DFT results

compound, space group, system, theory, remark, result, lab value
Bi3Sb2Te5, R-3m, at 4.5 GPa, PBEsol, -, average volume per atom 29 Å3/atom, -
CdHfBr6, R3, -, PET-OMAD-S+D3(BJ) (machine-learned potential), -, E_f -1.4 eV per atom, -
TlGaS2, P3m1, -, PBE+D3(BJ), doubtful: the gap is so narrow that the bands may be inverted, electron effective mass 0.08 m_e, -
Cd3SeTe2, Imm2, (001) plane strained biaxially by +2.25%, PBEsol+D3(BJ), -, "computed direct gap Eg,dir 0.420 eV", -
Ga3AlPAs3, R3m, +2% biaxial strain in the (0001) plane, PBE+D4, -, "computed direct gap Eg,dir 0.641 eV", -
CoIrGeSi, Pmn2_1, -, MACE-MPA-0 (machine-learned potential), -, bulk modulus B 173 GPa, -
tetragonal ZrO2, -, "uniaxially strained by +2% along [100], zero transverse strain", PBEsol, -, mean nearest-neighbour (NN) spacing 2.082 Å; minimum distance from O to its nearest neighbors 2.075 Å; distance from oxygen to the furthest atom in its first coordination sphere 2.095 Å, -
cubic GeS, Fm-3m, -, PBE, -, average volume per atom 20 Å3/atom, GeS (Pnma): volume = 20.48 Å³/atom (diffraction)
AlPS4, I222, (001) plane strained biaxially by +2.4%, GLLB-SC, -, computed electronic band gap 4.4 eV, -
FeCo, Pm-3m, at the lattice parameters of TiCo, LDA, -, largest single-site spin moment (m_max) 2.759 μB, "unstrained Fe0.5Co0.5 (B2, Pm-3m): ordered moment = 3 μB (for Fe, ordered alloy, approximate value, polarised neutron diffraction)"
Mg5ZnS6, C2/m, -, r²SCAN, -, electron effective mass 0.42 m_e, -
CdCoSe2, R3m, -, PET-OMat-S (machine-learned potential), -, average volume per atom 25 Å3/atom, -
Na2TaNbO6, P4/mmm, -, PBE, doubtful, electron effective mass 0.40 m_e, -
Fe2PtNi, Pmm2, -, PET-OMat-S (machine-learned potential), without LO-TO splitting, highest Γ-point phonon frequency 249 cm^-1, -
In2GaAlS6, P-6m2, at 1 gigapascals, PBEsol, -, average volume per atom 21 Å3/atom, -
ZrW, Cmmm, -, r²SCAN, -, isotropic aggregate VS 1.961 km/s; Debye characteristic temperature from elastic data 249.2 K, -